Computed values

Cl3I5In8, 2D sheet; PBE; computed band gap E_g 1.8 eV
příbramite (CuSbSe2) (Pnma), (010) surface, 4.0 Å film; PBE; computed band gap E_g 0.6 eV [expt.: CuSbSe2 (Pnma): optical gap 1.04 eV (taken as an indirect gap, at an unstated temperature, by diffuse reflectance, on a powder)]
MgO4Zn3 (Pm-3m, cubic), neutral oxygen monovacancy (next to 2 Mg and 4 Zn), cell size N_atoms = 32; LDA; computed maximum bandgap in the neighbourhood of the Fermi energy 1.390 eV; computed energy gap between occupied and unoccupied states 1.390 eV [expt.: MgO4Zn3 (alloy, P63mc): band gap 3.83 eV (film, optical absorption)]
CoNi2Si6 (Immm, orthorhombic), neutral cobalt monovacancy, 36-atom simulation cell, with respect to the elemental phases; PET-OMat-S (machine-learned potential); E_form 2.9 eV
SiGeCO2 (C2221); optB88-vdW (remark: doubtful: it includes the strain energy of another functional's geometry); mixing energy relative to Ge2CO2 and Si2CO2 in the I-4m2 structure -12.88 meV atom⁻¹
delta-Al3Pd2, platinum dopant on a palladium site, substitution level 1/12; SevenNet-l3i5 (machine-learned potential); energy of substitution -0.6 eV
InGa3Sb4 (P-43m); PBEsol (remark: doubtful: it includes the strain energy of another functional's geometry); mixing energy relative to InSb and GaSb in the F-43m structure 12.76 meV atom⁻¹
CaAl2Si2-type As2BaCd2 (P-3m1, trigonal), aluminum dopant on a cadmium site, 25% Al substitution; PBEsol; computed energy gap between occupied and unoccupied states 0.000 eV
Al4In2S2Se3Te, 2D sheet; SevenNet-0 (machine-learned potential) (remark: doubtful: the cell and its end members may not have kept one structure); enthalpy of mixing from the two-dimensional end members In6TeSe3S2 and Al6TeSe3S2 of the same structure type -9.522 meV atom⁻¹
Y2Pt2BiSb (R3m); PET-OMat-S (machine-learned potential); C44 45.06 GPa; VRH Poisson's ratio 0.287; longitudinal acoustic velocity (polycrystalline average) 3.948 km/s; speed of sound (shear waves, polycrystal) 2.157 km/s; Debye temperature Θ_D from the average sound velocity 245.5 K
K2PtBr4 (P4/mmm), neutral Pt vacancy, under +2.4% of biaxial strain in the (001) plane (on the ordered crystal's own axes), 28-atom cell, from the pure elements; r²SCAN (remark: doubtful: it includes the strain energy of another functional's geometry); E_form 2.5 eV
KLuS2 (R-3m), Sr substituting for K, 14.3% Sr; PBE (remark: doubtful); total magnetization of the cell 0.195 μ_B; largest atomic spin magnetic moment 0.011 μ_B
GeSSe (P-3m1, trigonal), neutral sulfur antisite on the germanium site (next to 6 Se), cell size N_atoms = 54; r²SCAN; average DOS within approximately ±0.4 eV of the Fermi level 0.140 states/eV per atom
In6PAs5 (C222), neutral As vacancy (site 3 of 3), 24-atom cell, from the pure elements; SevenNet-0 (machine-learned potential); E_form 1.6 eV
Ge6Si (C2/m, monoclinic), (001) facet, H-terminated 9.2 Å slab; LDA; EA 3.4 eV
orthorhombic ZnSb (Pbca), Te substituting for Sb, 1 in 16; LDA (remark: doubtful: it includes the strain energy of another functional's geometry); energy of substitution 0.2 eV
CdSe5Zn4 (R3m, rhombohedral), (11-20) facet, slab thickness = 4.0 Å; LDA; ionization energy 5.9 eV
LuMg3, film with its surfaces parallel to the (111) planes, approximately 10 Å thick, with Y on the outermost Lu sites; LDA; average nearest-neighbor distance 3.100 Å; separation of the outermost nuclei along the surface normal 7.850 Å; substituent–host nearest-neighbor distance in the film 3.169 Å
CHf2N (R-3m, rhombohedral), (11-20) facet, slab thickness = 9.7 Å; PBEsol; average DOS within approximately ±0.2 eV of the Fermi level 0.376 states/eV per atom
Y2Si3N4O3 (P-421m), (100) surface, 3.8 Å film; PBE; average nearest-neighbor distance 1.784 Å; distance between the top and bottom atomic planes of the slab 2.272 Å; shortest interatomic distance d_min 1.642 Å
Bi2Ge3Te6 (Cm, monoclinic), indium dopant on a germanium site (site 2 of 3), substitution level 1/9; rVV10; lattice parameter along the a axis 7.540 Å; b-axis lattice constant 4.351 Å; cell length c 22.05 Å; mean dopant–neighbour distance over the 3 closest atoms 3.025 Å; ΔV/V (per-atom volumes) 0.828 %
ClGaTe (Pnnm, orthorhombic), 2D sheet, number of layers: 2; r2SCAN+D3(BJ); EA 4.2 eV
Ti4Ru2C3N3 (Pm); PBE; formation energy per atom -0.6 eV per atom
Al2As5Ga3 (Imm2, orthorhombic); PET-MAD-S 1.6 (machine-learned potential); volume 23 Å³/atom